crystal; space group; system; method; remark; calculated band gap [eV]; measured
monoclinic La2SSb2Sc4; Cm; -; DFT-HSE06; -; 0.00; -
monoclinic S2SeSnTeV; Cm; -; DFT-r2SCAN; -; 0.00; -
rhombohedral B4NPSb2; R3m; -; revTPSS; -; 0.00; -
tetragonal Ba3Cl2O5Tb2; I4/mmm; +2.4% equibiaxial strain in (110), other strain components zero; DFT-HSE06; doubtful: the k-points may have missed a band edge, or a crossing of bands; 3.78; -
U2PdC2; I4/mmm; -; DFT (LDA); -; 0.00; -
HfZrTaTe6; R3; -; HSE06+D3(BJ); -; 0.00; -
tetragonal NiPt2Zr; I4/mmm; -; DFT-HSE06; -; 0.00; -
tetragonal CaMg2P2; I4/mmm; -; TASK; -; 1.26; -
orthorhombic Ag2GeS3; Cmc21; (100) biaxial strain, ε = +1.6%; GW (G₀W₀@r2SCAN); -; 1.52; unstrained Ag2GeS3 (Cmc21): band gap = 1.98 eV (optical absorption edge)
monoclinic O3SbSr; C2/m; -; DFT-PBEsol; -; 0.86; -
rhombohedral Hf2S3Se; R3m; -; DFT-r2SCAN; -; 0.44; -
Na2Zn7Al; P-4m2; -; PBEsol+SOC; -; 0.00; -
tetragonal Al3Ir3Ni2Ti2; P4mm; -; DFT (LDA); -; 0.00; -
monoclinic Co3Pd2Si5; C2/m; -; DFT-r2SCAN; -; 0.00; -
Hf5S2Se4Te4; P3m1; -; rev-vdW-DF2; -; 0.00; -
rhombohedral C6H18B3Cl6N3Pb3; R3c; -; HSE06+D3(BJ); -; 4.44; -
rhombohedral Ge2S3; R-3; -; DFT-HSE06; -; 0.68; -
tetragonal Ag2O4PbSi; I-4; under 12 GPa; evGW@r2SCAN; -; 2.27; -
γ-MoC; P-6m2; +1.5% biaxial strain in the (0001) plane; HISS; -; 0.00; unstrained MoC (NaCl type, Fm-3m): band gap = 0 eV (a metal, no gap)
tetragonal BeHgSe4Si; I-4; -; revM11; -; 6.48; -
SnF4; C2/c; at 2 GPa; HISS; -; 6.73; -
rhombohedral O3PbZn; R32; R32-ordered, unlike-pair fraction 57%; r2SCANh; -; 1.09; -
Zr4P3O; Cmmm; -; MS-PBEl; -; 0.00; -
orthorhombic CoCuMg2N2; Pmmm; -; BLYP; -; 0.00; -
tetragonal Co4Ge5Ta; P4/mmm; -; r2SCAN+SOC; -; 0.00; -
hexagonal AlMg2Pt; P63/mmc; -; HISS; -; 0.00; -
monoclinic MgSe2Zn; Cm; Cm ordering; GW (G₀W₀@r2SCAN); -; 3.29; -
rhombohedral Ga2O6SnZn; R3; -; mBJ; -; 3.62; -
orthorhombic Fe2GaGeMn4; Pmmm; -; PBEsol+DMFT; -; 0.00; -
monoclinic Ca5In; C2/m; -; HSEsol; -; 0.00; -
ZnS; P63mc; -1.2% uniaxial strain along [11-20]; DFT-r2SCAN; -; 2.70; unstrained ZnS (β, zincblende, F-43m): band gap = 3.84 eV
rock-salt RbF; Fm-3m; -; GW (G₀W₀@PBE); -; 9.02; optical gap = 9.5 eV (lowest absorption peak)